Simulation summary

* In2Al3Sb5 [Cm], Sn substituting for In, 1 in 6: HSE06 computed widest gap near the Fermi level 0.840 eV, computed gap between filled and empty levels 0.000 eV
* Zn2CdS3 [P63mc, No. 186], Mg_Zn center (site 2 of 2), 1 in 16: PBEsol computed widest gap near the Fermi level 1.510 eV, computed gap between filled and empty levels 1.510 eV
* TiSn2O4 [P42/mbc, No. 135], Sc_Ti center, 1 in 4: MS0 computed widest gap near the Fermi level 1.229 eV, computed gap between filled and empty levels 0.000 eV; vs experiment: undoped TiSn2O4 (P42/mbc): band gap = 1.5 eV (powder, surface photovoltage spectroscopy)
* monoclinic zinc tungsten oxide, Cd_Zn center, 1 in 4: DD-RSH-CAM computed widest gap near the Fermi level 5.591 eV, computed gap between filled and empty levels 5.591 eV
* ordered WSe0.5Te1.5, Mo_W center (next to 2 Se and 4 Te) in a sheet, 1 in 12: PBEsol computed widest gap near the Fermi level 1.258 eV, computed gap between filled and empty levels 1.258 eV
* Sr2FeO3F [I4mm], neutral F vacancy, 28-atom cell: HSEsol computed widest gap near the Fermi level 2.133 eV, computed gap between filled and empty levels 2.133 eV, net spin moment of the cell 1 μB, largest spin moment on one atom 4.043 μB
* ZrBr2I2 [C2/c, No. 15]: HSE06+D3(BJ) computed widest gap near the Fermi level 2.850 eV, computed gap between filled and empty levels 2.850 eV
* Ti2PbCaO6 [P4mm, No. 99]: r2SCAN computed widest gap near the Fermi level 2.362 eV, computed gap between filled and empty levels 2.362 eV
* AlCa3Na3As4 [P63mc, No. 186], Se_As center (4-fold site), 1 in 16: HSE06 computed widest gap near the Fermi level 1.489 eV, computed gap between filled and empty levels 0.000 eV
* cubic BaSnO3 [Pm-3m], S substituting for O, 8.33% S: HSE06 computed widest gap near the Fermi level 1.638 eV, computed gap between filled and empty levels 1.638 eV; vs experiment: undoped BaSnO3 (cubic perovskite, Pm-3m): band gap = 2.99 eV (single crystal, 300 K, optical absorption)
* AgNCO [P21/m, No. 11], Sn_N center, 1 in 8: LDA computed widest gap near the Fermi level 1.176 eV, computed gap between filled and empty levels 0.240 eV
* Cu2ZnSiS4 [Pmn21], Sb substituting for Zn, 1 in 4: r²SCAN+D4 computed widest gap near the Fermi level 0.574 eV, computed gap between filled and empty levels 0.574 eV; vs experiment: undoped Cu2ZnSiS4 (orthorhombic, wurtzite-derived, Pmn21): band gap = 3.25 eV
* ordered Ga0.25Al0.75Sb [I-42m, No. 121]: CAM-B3LYP+SOC computed widest gap near the Fermi level 3.732 eV, computed gap between filled and empty levels 3.732 eV
* AlMg2NaS4 [I-42m, No. 121], Si_Al center, 1 in 8: HSE06 computed widest gap near the Fermi level 3.631 eV, computed gap between filled and empty levels 0.556 eV, net spin moment of the cell 1 μB, largest spin moment on one atom 0.233 μB
* ZrI3 (zirconium(III) iodide) [P63/mcm, No. 193]: rVV10 computed widest gap near the Fermi level 0.264 eV, computed gap between filled and empty levels 0.000 eV
* chalcopyrite silver gallium ditelluride, Li_Ga center, 1 in 8: HSE06 computed widest gap near the Fermi level 1.199 eV, computed gap between filled and empty levels 0.000 eV; vs experiment: undoped AgGaTe2 (chalcopyrite, I-42d): band gap = 1.32 eV (direct)
* Zn2Cd4STe5 [Cm, No. 8]: HSE06 computed widest gap near the Fermi level 1.472 eV, computed gap between filled and empty levels 1.472 eV
* CuRbC2 [P42/mmc, No. 131]: HSE06 computed widest gap near the Fermi level 3.129 eV, computed gap between filled and empty levels 3.129 eV
* beta′-molybdic oxide, Ir_Mo center (site 1 of 2), 1 in 8: RS-DDH computed widest gap near the Fermi level 1.421 eV, computed gap between filled and empty levels 1.421 eV, net spin moment of the cell 3 μB, largest spin moment on one atom 1.063 μB; vs experiment: undoped MoO3 (Pnma): optical gap = 3.05 eV (direct edge, optical spectra)
* ordered MgSe0.5Te0.5 [P4/mmm, No. 123], Sb_Se center, 12.5% Sb: HSE06 computed widest gap near the Fermi level 0.479 eV, computed gap between filled and empty levels 0.000 eV
* HfGeSi2O8 [Immm, No. 71]: DD-RSH-CAM computed widest gap near the Fermi level 6.185 eV, computed gap between filled and empty levels 6.185 eV
* Hg3BeSe2Te2 [Pmm2, No. 25]: HSE06 computed widest gap near the Fermi level 0.248 eV, computed gap between filled and empty levels 0.248 eV
* MgTa2O6 (magnesium ditantalate) [P42/mnm, No. 136], Mn_Mg center, 1 in 4: r2SCAN computed widest gap near the Fermi level 1.422 eV, computed gap between filled and empty levels 1.422 eV; vs experiment: undoped MgTa2O6 (P42/mnm): band gap = 4.28 eV (absorption edge in optical transmission)
* Hg3Cd3S5Se [P1, No. 1], V_Cd (q = 0) center (site 3 of 3), 36-atom cell: HSE06 computed widest gap near the Fermi level 1.163 eV, computed gap between filled and empty levels 0.000 eV
* Sn3Ge2Si7 [Pm, No. 6]: PBE0 computed widest gap near the Fermi level 1.430 eV, computed gap between filled and empty levels 1.430 eV
* Zn2Cd4Se3Te3 [P3m1, No. 156], Hg_Cd center (site 4 of 4), 1 in 12: r²SCAN+D4 computed widest gap near the Fermi level 0.641 eV, computed gap between filled and empty levels 0.641 eV
* α-Cu3V2O8 [P-1], Mn substituting for Cu (4-fold site), 1 in 6: HSE06 computed widest gap near the Fermi level 2.339 eV, computed gap between filled and empty levels 0.000 eV, net spin moment of the cell 8 μB, largest spin moment on one atom 3.764 μB; vs experiment: undoped Cu3V2O8 (P-1): band gap = 2.18 eV (powder, diffuse reflectance)
* In4Ga2AlAs7 [Cm]: r²SCAN0 computed widest gap near the Fermi level 1.431 eV, computed gap between filled and empty levels 1.431 eV
* double perovskite lanthanum zinc titanate: HSEsol computed widest gap near the Fermi level 4.714 eV, computed gap between filled and empty levels 4.714 eV; vs experiment: band gap = 3.9 eV (powder, diffuse reflectance)
* ordered MoS0.75Se0.5Te0.75 [Pm, No. 6], S_Te (q = 0) center (site 3 of 3), 24-atom cell: HSE06 computed widest gap near the Fermi level 1.172 eV, computed gap between filled and empty levels 1.172 eV
* α-strontium metatantalate, As_O center (site 2 of 4), 1 in 24: GW (G₀W₀@HSE06) (remark: doubtful) computed widest gap near the Fermi level 2.223 eV; vs experiment: undoped SrTa2O6 (orthorhombic, Pnma): band gap = 4.4 eV
* ScLaGeO5 [C2/c, No. 15], Zr_La center, 1 in 4: DD-r²SCANH computed widest gap near the Fermi level 3.698 eV, computed gap between filled and empty levels 2.963 eV, net spin moment of the cell 1 μB, largest spin moment on one atom 0.727 μB